Simulation summary

Crystal  Space group  experiment  Functional  Result
triclinic Li$_{4}$WO$_{5}$  P$\bar{1}$  -  DFT (r2SCAN)  atomic volume 9 Å^3/atom
orthorhombic Ag$_{2}$Hg  Immm  -  anisotropic Eliashberg theory in PBEsol  anisotropic Eliashberg T$_{c}$ 0.0 K
hexagonal Dy$_{2}$Ni$_{2}$As  P6$_{3}$/mmc  -  PET-OMat, Reuss's bound at 300 K, on a structure that the potential relaxed and DFT didn't  Reuss-averaged bulk modulus B$_{R}$ at 300 K (ML potential) 81.3 GPa
tetragonal NaMgSb  P4/nmm  volume 27.57 Å³/atom (diffraction)  rev-vdW-DF2  atomic volume 27 Å^3/atom
tetragonal MgNbNi$_{2}$Sb$_{2}$  P$\bar{4}$m2  -  DFT (r2SCAN)  density ρ 7.36 g/cc; energy relative to the most stable decomposition products 63 meV per atom; cohesive energy (E$_{coh}$) 4.15 eV per atom; DOS(E$_{F}$) 0.60 per eV per atom
tetragonal Ti$_{2}$Rh  I4/mmm  -  DFT (r2SCAN)  √⟨v_F²⟩ 4.79 10⁵ m/s
EuCl9  P1  -  DFT (LDA)  TD-DFT reflectivity R at λ = 58.4 nm 8.4 %; TD-DFT reflectivity R at λ = 30.4 nm 0.40 %; absorption length at 58.4 nm (TDDFT) 10.6 nm; absorption length at 30.4 nm (TDDFT) 103.6 nm; absorption length ratio L$_{abs}$(30.4 nm)/L$_{abs}$(58.4 nm) 9.8
CdZrN2  P3m1  -  r²SCAN+D4 with independent particles and r²SCAN+D4's gap  ion-clamped dielectric constant within the independent-particle approximation (IPA) 8.48; variation of the optical absorption onset with polarisation 0.59 eV
monoclinic RhIr  C2/m  -  DFT (r2SCAN)  E$_{form}$ 0.0 eV per atom
monoclinic Sc$_{2}$Zr$_{3}$S$_{7}$  C2/m  -  r²SCAN, from the optical spectrum  ω$_{p}$,intra 4.20 eV
triclinic CaZrGeO$_{5}$  P$\bar{1}$  -  DFT (r2SCAN)  atomic volume 13 Å^3/atom
TlCl  Pm-3m  refractive index 2.247 (at 589 nm)  r²SCAN, of the electrons alone, at long wavelengths  double refraction 0.000; refractive index (RI) 2.262